GGA-PBEsol gives SrHfI₂ in P-3m1 a D_calc of 7.722 g/cc, a ⟨dNN⟩ of 3.067 Å, a lattice parameter a of 3.706 Å, a lattice parameter c of 9.402 Å and an average distance from the Hf site to its 6 nearest neighbors of 2.948 Å.
GGA-PBEsol gives AgCNS in P6₃mc a D_calc of 3.187 g/cc, a ⟨dNN⟩ of 1.534 Å, a lattice parameter a of 4.166 Å, a lattice parameter c of 11.51 Å and an average first-shell bond length around the Ag site of 2.134 Å. Experiment gives AgCNS (C2/c) a density of 3.746 g/cm³.
PBE+D3(BJ) gives AuLuCl4 in C2/m a D_calc of 5.247 g/cc, a ⟨dNN⟩ of 2.612 Å, a lattice parameter a of 11.91 Å, a b of 3.881 Å, a lattice parameter c of 7.061 Å and a lattice parameter β (conventional cell) of 94.94 deg.
GGA-PBE gives Fe₃Co₄Pt₅ in Pmmm a D_calc of 14.28 g/cc, a ⟨dNN⟩ of 2.618 Å, a lattice parameter a of 3.738 Å, a b of 3.797 Å, a lattice parameter c of 11.29 Å and an average distance from the Pt site to its 12 nearest neighbors of 2.674 Å.
GGA-PBEsol predicts that MnCr₂Co in P3m1 has a D_calc of 8.461 g/cc, a ⟨dNN⟩ of 2.426 Å, a lattice parameter a of 2.454 Å, a lattice parameter c of 8.201 Å and an average distance from the Cr site to its 12 nearest neighbors of 2.499 Å.
r2SCAN meta-GGA predicts that Ge2Sb2Se5 in Cm has a D_calc of 5.425 g/cc, a ⟨dNN⟩ of 2.615 Å, a lattice parameter a of 12.71 Å, a b of 5.704 Å, a lattice parameter c of 8.976 Å and a lattice parameter β (conventional cell) of 132.5 deg.
GGA-PBEsol predicts that LuFe₂B₂C in I4/mmm has a D_calc of 8.475 g/cc, a ⟨dNN⟩ of 1.845 Å, a lattice parameter a of 3.382 Å, a lattice parameter c of 10.97 Å and an average distance from the Fe site to its 4 nearest neighbors of 2.106 Å.
GGA-PBE gives δ-HfN a D_calc of 13.71 g/cc, a ⟨dNN⟩ of 2.267 Å, a lattice parameter a of 4.534 Å and an average distance from the Hf site to its 6 nearest neighbors of 2.267 Å. Experimentally, it has a density of 13.7 g/cm³ (cubic, approximate) and a = 4.518 Å (fcc).
GGA-PBEsol gives Ti₄WCN₄ in P3m1 a D_calc of 7.490 g/cc, a ⟨dNN⟩ of 2.118 Å, a lattice parameter a of 2.883 Å, a lattice parameter c of 13.66 Å and an average distance from the Ti site to its 6 nearest neighbors of 2.162 Å.
r2SCAN+D3(BJ) gives As₂Se₃ in C2/m a D_calc of 5.343 g/cc, a ⟨dNN⟩ of 2.481 Å, a lattice parameter a of 13.64 Å, a b of 3.731 Å, a lattice parameter c of 9.484 Å and a lattice parameter β (conventional cell) of 94.94 deg. When it is measured, a = 13.37, b = 3.73, c = 9.31 Å (powder, diffraction, on the paper's own axes). When As2Se3 (amorphous) is measured, the density is 4.61 g/cm³ (298 K).
GGA-PBE predicts that HfMoN2 in P-6m2 has a D_calc of 9.873 g/cc, a ⟨dNN⟩ of 2.103 Å, a lattice parameter a of 3.642 Å, a lattice parameter c of 4.427 Å and an average distance from the Hf site to its 4 nearest neighbors of 2.131 Å.
r2SCAN meta-GGA gives LaPbAlZrO₆ in F-43m a D_calc of 7.470 g/cc, a ⟨dNN⟩ of 2.095 Å, a lattice parameter a of 7.927 Å and an average distance from the Zr site to its 6 nearest neighbors of 2.067 Å.